Calculated properties

Cu₂In₃ (C2/m, no. 12), at 5 gigapascals by r2SCAN => density of electronic states g(E) within roughly 0.2 eV on either side of the Fermi level 0.321 states/eV per atom
TaVN₂ (P6̄m2, no. 187) by WC (remark: doubtful) => density of electronic states g(E) within roughly 0.2 eV on either side of the Fermi level 0.093 states/eV per atom
LaNiBN (P4/nmm, no. 129), (110) plane strained biaxially by +0.8% by PBE => density of electronic states g(E) within roughly 0.2 eV on either side of the Fermi level 0.439 states/eV per atom
Ru₂N (R3̄m, no. 166) by PBE => density of electronic states g(E) within roughly 0.2 eV on either side of the Fermi level 1.088 states/eV per atom, average band velocity magnitude at EF 4.266 10⁵ m/s
Ni2GeSi (Pmn21) by MS2 => density of electronic states g(E) within roughly 0.2 eV on either side of the Fermi level 0.275 states/eV per atom
TiTa2NbC4 (Cm), +3% biaxial strain in the (010) plane, other dimensions held by PBE => density of electronic states g(E) within roughly 0.2 eV on either side of the Fermi level 0.335 states/eV per atom, strain energy Es 42.61 meV/atom, average in-plane stress (tensile positive) 19.22 GPa
BaSnPb₂O₆ (P4/mmm, no. 123) by PBE (remark: doubtful) => density of electronic states g(E) within roughly 0.2 eV on either side of the Fermi level 0.100 states/eV per atom
Cu₂TlSe₂ (I4/mmm, no. 139), (100) plane strained biaxially by +1.2% by LDA (VWN) => density of electronic states g(E) within roughly 0.2 eV on either side of the Fermi level 0.443 states/eV per atom
Al (Fm-3m), started as I4/mmm by revPBE+D3(BJ) => density of electronic states g(E) within roughly 0.2 eV on either side of the Fermi level 0.366 states/eV per atom, average band velocity magnitude at EF 14.64 10⁵ m/s, polycrystalline shear modulus in the Voigt-Reuss-Hill approximation 46.28 GPa, polycrystalline Young's modulus (Hill) 119.2 GPa, second-order elastic constant C11 145.5 GPa, second-order elastic constant C12 67.74 GPa [measured: shear modulus 25 GPa (approximate), Young's modulus 70 GPa (thin rod), C11 108.2 GPa (fcc, single crystal, 298 K), C12 60.41 GPa (single crystal, 300 K)]
L12 FeNi₃, (001) plane strained biaxially by +2% by PBEsol => density of electronic states g(E) within roughly 0.2 eV on either side of the Fermi level 0.770 states/eV per atom, spin polarization near EF -59.49 %, largest on-site spin moment 2.850 μB, strain energy Es 6.855 meV/atom, average in-plane stress (tensile positive) 4.984 GPa [measured: unstrained FeNi3 (Cu3Au type (L1_2), Pm-3m): ordered moment 2.97 μB (for Fe, 298 K, neutron diffraction and magnetization)]
AgNiAsCl (R3m, no. 160) by r2SCAN => density of electronic states g(E) within roughly 0.2 eV on either side of the Fermi level 0.663 states/eV per atom, average band velocity magnitude at EF 2.798 10⁵ m/s
Cu₂ZnSnO₄ (P3̄m1, no. 164) by PBEsol => density of electronic states g(E) within roughly 0.2 eV on either side of the Fermi level 0.574 states/eV per atom
TaNbS5 (Amm2) by RPBE => density of electronic states g(E) within roughly 0.2 eV on either side of the Fermi level 0.562 states/eV per atom
Ti2PtSe2Te4 (P3m1), -1.5% uniaxial strain along [11-20] by optB88-vdW => density of electronic states g(E) within roughly 0.2 eV on either side of the Fermi level 0.453 states/eV per atom
W (Im-3m) by PBEsol+SOC => density of electronic states g(E) within roughly 0.2 eV on either side of the Fermi level 0.436 states/eV per atom, average band velocity magnitude at EF 7.742 10⁵ m/s
HfWC (P3m1, no. 156) by r2SCAN => density of electronic states g(E) within roughly 0.2 eV on either side of the Fermi level 0.244 states/eV per atom, average band velocity magnitude at EF 2.325 10⁵ m/s, polycrystalline shear modulus in the Voigt-Reuss-Hill approximation 129.0 GPa, polycrystalline Young's modulus (Hill) 330.9 GPa, second-order elastic constant C11 441.4 GPa, second-order elastic constant C12 169.0 GPa